Calculated properties

cubic MoMnAs [No. 215] (-0.75% strain applied along the [110] axis) was studied in SG4, where its computed E_gap equals 0.0 eV.
trigonal V2Ni12Si7 [No. 147] was studied in HSE06, where its computed E_gap equals 0.0 eV.
Within r2SCAN, tetragonal Mn14RuCo [No. 123] is found to have a computed E_gap of 0.0 eV.
tetragonal Sr2ScNbO6 [No. 87] was studied in evGW0@r2SCAN, where its computed E_gap equals 5.1 eV.
Within HSE06, ScRhSnAl4 [P4/mmm] (on the lattice of ScRhGaAl4) is found to have a computed E_gap of 0.0 eV.
Within r2SCAN+D3(BJ), SrCaCd2O4 [I4/mmm] is found to have a computed E_gap of 0.0 eV.
SnS [P21/m] (+1% biaxial strain in the (001) plane) was studied in PBEsol, where its computed E_gap equals 0.4 eV. In the lab, unstrained SnS (alpha-SnS, orthorhombic Pnma) shows a band gap of 1.05 eV.
trigonal Ca3ZnTaNbO9 [No. 156] was studied in DD-PBE0, where its computed E_gap equals 5.1 eV.
cubic MnCo2Pb [No. 225] was studied in r2SCAN, where its computed E_gap equals 0.0 eV.
Within HSE06+D3, C2H8BrN [C2/m] (on the lattice of C2H8IN) is found to have a computed E_gap of 5.9 eV.
Within HSE12s, cubic barium nickelate (same cell size and shape as SrNiO3) is found to have a computed E_gap of 0.0 eV.
hexagonal CdMoN2 [No. 186] was studied in v2-sregTM, where its computed E_gap equals 0.0 eV.
Within HSE06, stannite Cu2HgSnTe4 (+1.2% strain applied along the [001] axis) is found to have a computed E_gap of 0.3 eV.
orthorhombic Zr2AgAuCd4 [No. 38] (same cell size and shape as Zr2AgAuZn4) was studied in r2SCAN, where its computed E_gap equals 0.0 eV.
Within HSE06@PBE, rhombohedral ordered Cd0.5Zn0.5Te [No. 160] (-2% isotropic strain within the (0001) plane) is found to have a computed E_gap of 1.6 eV.
Within LDA (VWN), trigonal Zr2HfS2Se4 [No. 156] (+0.75% isotropic strain within the (0001) plane) is found to have a computed E_gap of 0.3 eV.
Within PBEsol, monoclinic ordered In0.8Al0.2N [No. 8] (-0.5% isotropic strain within the (001) plane) (remark: doubtful: the gap is so narrow that the bands may be crossed or inverted) is found to have a computed E_gap of 0.1 eV.
Co2Cu5Ni5 [C2/m] (+0.75% biaxial strain in the (001) plane) was studied in PBEsol, where its computed E_gap equals 0.0 eV.
orthorhombic Ta3Ru3AgAl [No. 25] (same cell size and shape as Mo3Ru3AgAl) was studied in PBEsol+DMFT, where its computed E_gap equals 0.0 eV.
orthorhombic C2N2Te3 [No. 62] was studied in GW (G0W0@r2SCAN), where its computed E_gap equals 3.1 eV.
Within r2SCAN, monoclinic Y2C3N6 [No. 12] is found to have a computed E_gap of 2.8 eV.
Within HSE06, monoclinic PbTi3O7 [No. 11] (-3% strain applied along the [010] axis) is found to have a computed E_gap of 3.2 eV.
Within HSE06, beta-FeB [Pnma] is found to have a computed E_gap of 0.0 eV. As measured, it has a band gap of 0 eV (a metal, no gap).
orthorhombic Zr2TiCo3Cu6 [No. 69] (-0.8% isotropic strain within the (001) plane) was studied in GAM, where its computed E_gap equals 0.0 eV.
rhombohedral Sr2CoGe [No. 160] (-2% strain applied along the [0001] axis) was studied in r2SCAN+rVV10, where its computed E_gap equals 0.0 eV.
Within M06-2X, orthorhombic La3TaS7 [No. 63] (+2% isotropic strain within the (001) plane) is found to have a computed E_gap of 4.4 eV.
hexagonal LaSH [No. 187] was studied in DD-r2SCANH, where its computed E_gap equals 3.2 eV.
orthorhombic Au2CuAgIn4Te8 [No. 38] (+2% isotropic strain within the (001) plane) was studied in r2SCAN, where its computed E_gap equals 0.0 eV.
Within HSE03, trigonal SrMg5P4 [No. 164] (+1.5% shear, axes [11-20] and [0001]) is found to have a computed E_gap of 1.7 eV.
Mg2In3MnS8 [R-3m] (at 1.5 GPa) was studied in HSE06, where its computed E_gap equals 0.0 eV.
Pb4N2HBr [R-3m] was studied in r2SCAN, where its computed E_gap equals 0.0 eV.
FeNiAs [P-62m] was studied in TPSS (remark: not the ground state), where its computed E_gap equals 0.0 eV.